K$_{2}$NaH$_{2}$F (space group Cmcm, #63); PBEsol; mean electronic dielectric constant ε$_{∞}$: 2.643; long-wavelength index of refraction (isotropic average): 1.626
AuAlS$_{2}$ (space group C2/c, #15); r2SCAN; mean electronic dielectric constant ε$_{∞}$: 7.694; long-wavelength index of refraction (isotropic average): 2.774
MgIn2Te4 (space group P-42m); PBEsol (remark: doubtful); mean electronic dielectric constant ε$_{∞}$: 9.641; long-wavelength index of refraction (isotropic average): 3.105
SrLa$_{2}$Te$_{2}$F$_{4}$ (space group I4/mmm, #139); EV93 (remark: doubtful); mean electronic dielectric constant ε$_{∞}$: 6.177; long-wavelength index of refraction (isotropic average): 2.485
Mg$_{2}$CdZnSe$_{2}$S$_{2}$ (space group C2, #5); PBEsol; mean electronic dielectric constant ε$_{∞}$: 5.535; long-wavelength index of refraction (isotropic average): 2.353
SnS2 (space group Pna21); r2SCAN+D3(BJ); mean electronic dielectric constant ε$_{∞}$: 5.166; long-wavelength index of refraction (isotropic average): 2.273 [experiment: SnS2 (P-3m1): electronic permittivity = 7.6 (in the basal plane, infrared reflectivity), refractive index = 2.85 (in the basal plane)]
zinc-blende ZnSe (space group F-43m), +3% uniaxial strain along [001], other dimensions held; PBEsol (remark: doubtful); mean electronic dielectric constant ε$_{∞}$: 7.543; long-wavelength index of refraction (isotropic average): 2.746 [experiment: unstrained ZnSe (F-43m): electronic permittivity = 5.9; unstrained ZnSe (zincblende, F-43m): refractive index = 2.66 (wavelength within 546-633 nm)]
Ba$_{2}$BeN$_{2}$ (space group I4/mmm, #139), [100] axis strained uniaxially by -1.5%; r2SCAN (remark: doubtful); mean electronic dielectric constant ε$_{∞}$: 5.765; long-wavelength index of refraction (isotropic average): 2.401
Cs$_{2}$SCl$_{4}$Br$_{2}$ (space group I4/mmm, #139); r2SCAN+D3(BJ)-ATM; mean electronic dielectric constant ε$_{∞}$: 3.564; long-wavelength index of refraction (isotropic average): 1.888; double refraction (n$_{e}$ − n$_{o}$): 0.116
bixbyite indium oxide, (001) biaxial strain, ε = +2.4%; PBEsol (remark: doubtful); mean electronic dielectric constant ε$_{∞}$: 5.079; long-wavelength index of refraction (isotropic average): 2.254 [experiment: unstrained In2O3 (Ia-3): refractive index = 1.95 (at 1250 nm); unstrained In2O3 (bixbyite, Ia-3): electronic permittivity = 4.6]
Ba$_{3}$SrCaO$_{5}$ (space group Cm, #8); r2SCAN; mean electronic dielectric constant ε$_{∞}$: 3.798; long-wavelength index of refraction (isotropic average): 1.949
BeCd$_{2}$Te$_{3}$ (space group P3m1, #156); PBEsol (remark: doubtful); mean electronic dielectric constant ε$_{∞}$: 8.482; long-wavelength index of refraction (isotropic average): 2.913
Rb$_{2}$PdH$_{2}$ (space group I4/mmm, #139); EV93; mean electronic dielectric constant ε$_{∞}$: 4.464; long-wavelength index of refraction (isotropic average): 2.113
Si$_{2}$CN$_{4}$ (space group Aea2, #41), (001) biaxial strain, ε = -0.5%; EV93; mean electronic dielectric constant ε$_{∞}$: 3.399; long-wavelength index of refraction (isotropic average): 1.843
Cd$_{4}$MgTe$_{5}$ (space group Imm2, #44); PBEsol (remark: doubtful); mean electronic dielectric constant ε$_{∞}$: 8.050; directionally averaged lattice thermal conductivity κ$_{L}$ at room temperature: 4.096 W/m·K; direction-averaged lattice contribution to the thermal conductivity at room temperature with every element isotopically pure: 4.148 W/m·K; long-wavelength index of refraction (isotropic average): 2.837
Mg$_{2}$CdZnS$_{4}$ (space group I-42m, #121); PBEsol; mean electronic dielectric constant ε$_{∞}$: 5.077; long-wavelength index of refraction (isotropic average): 2.253; double refraction (n$_{e}$ − n$_{o}$): -0.038
ZnScGaSeS$_{2}$Te (space group P1, #1); r2SCAN; mean electronic dielectric constant ε$_{∞}$: 6.214; long-wavelength index of refraction (isotropic average): 2.493
Ba$_{8}$P$_{4}$SO (space group C2/m, #12); PBEsol (remark: doubtful); mean electronic dielectric constant ε$_{∞}$: 8.649; long-wavelength index of refraction (isotropic average): 2.941
AgGaPH (space group P3m1), on the lattice of KGaPH; PBEsol (remark: doubtful); mean electronic dielectric constant ε$_{∞}$: 12.66; long-wavelength index of refraction (isotropic average): 3.558
aluminum phosphide (space group P4$_{2}$/mnm, #136); r2SCAN+D3(BJ); mean electronic dielectric constant ε$_{∞}$: 7.101; long-wavelength index of refraction (isotropic average): 2.665; double refraction (n$_{e}$ − n$_{o}$): -0.043 [experiment: AlP (F-43m): electronic permittivity = 7.54; AlP (zincblende, F-43m): refractive index = 3.1]
Rb2Ag2ThS4 (space group C2/m); r2SCAN+D4; mean electronic dielectric constant ε$_{∞}$: 4.895; long-wavelength index of refraction (isotropic average): 2.212
Cd$_{4}$SSe$_{3}$ (space group I-42m, #121); PBEsol (remark: doubtful); mean electronic dielectric constant ε$_{∞}$: 7.728; long-wavelength index of refraction (isotropic average): 2.780 [experiment: CdSe0.75S0.25 (alloy, P63mc): refractive index = 2.38 (film, transmission)]
GaAl$_{4}$PN$_{4}$ (space group P1, #1); r2SCAN+D3(BJ); mean electronic dielectric constant ε$_{∞}$: 5.508; long-wavelength index of refraction (isotropic average): 2.347
Rb$_{2}$Ca$_{2}$SbBi (space group P4mm, #99), [100] axis strained uniaxially by -1.5%; PBEsol (remark: doubtful); mean electronic dielectric constant ε$_{∞}$: 6.602; long-wavelength index of refraction (isotropic average): 2.569